DFT results

When Na4CTe6O (space group P-62m, #189) is calculated with SevenNet-0 (machine-learned potential) (remark: doubtful: it relaxed to a cell whose proportions differ from the given one's by over 8%), the volume is 29.1 Å^3/atom. We ran PBE+D3(BJ) on Si3Ge8C (space group Pm) and found that its calculated E_gap is 0.00 eV. We ran MACE-MPA-0 (machine-learned potential) on LaFe3Sn2 (space group P6/mmm, #191) (+0.8% isotropic strain within the (0001) plane) and found that its elastic strain energy is 1.461 meV atom⁻¹ and its average in-plane stress (tensile positive) is 1.489 GPa. We ran DFT (LDA) on ordered ZnTe0.75Se0.25 (space group P-43m, #215) and found that its E_form is -0.44 eV atom⁻¹. When hafnium silicate (HfSiO4) (space group F-43m, #216) is calculated with DFT-PBE, the volume is 23.3 Å^3/atom. Measurements on HfSiO4 (I41/amd) find a volume of 10.73 Å³/atom (diffraction). We ran DFT-PBE on W4N3 (space group I4/mmm, #139) (pressure: 4 GPa) and found that its N(E) within ~0.2 eV of EF is 0.690 states/eV per atom. When Mo6CoIr (space group Pm-3, #200) (under biaxial strain of +1.5% in the (111) plane, other dimensions fixed) is calculated with PW91, the calculated E_gap is 0.00 eV. We ran DFT (LDA) on WC-type vanadium nitride and found that its mean Fermi velocity ⟨vF⟩ is 2.593 10⁵ m/s. When CuBiSCl2 (space group Cmcm, #63) is calculated with r2SCAN+D3(BJ), the lattice parameter a is 4.011 Å, the unit-cell parameter b is 12.55 Å, the c is 8.473 Å, the crystal density is 5.847 g/cm³ and the mean NN distance is 2.543 Å. In the lab, it shows a = 3.978, b = 12.763, c = 8.604 Å (orthorhombic Cmcm, precession-assisted 3D electron diffraction, on the paper's own axes). When Mg2GeSiN4 (space group Pc, #7) (uniaxial strain ∥ [100]: +1%) is calculated with rSCAN, the directionally averaged hole effective mass (harmonic mean) is 1.587 m0. When MnIn2TiO6 (space group P-6m2, #187) is calculated with DFT (LDA), the lattice parameter a is 3.317 Å, the c is 11.92 Å, the crystal density is 6.265 g/cm³, the mean NN distance is 1.972 Å, the smallest first-neighbour distance of oxygen is 1.912 Å and the longest center-to-vertex distance in the O coordination polyhedron is 2.209 Å. When YGaN2 (space group P3m1, #156) is calculated with HSE06@PBE, the calculated minimum vertical band gap is 2.248 eV.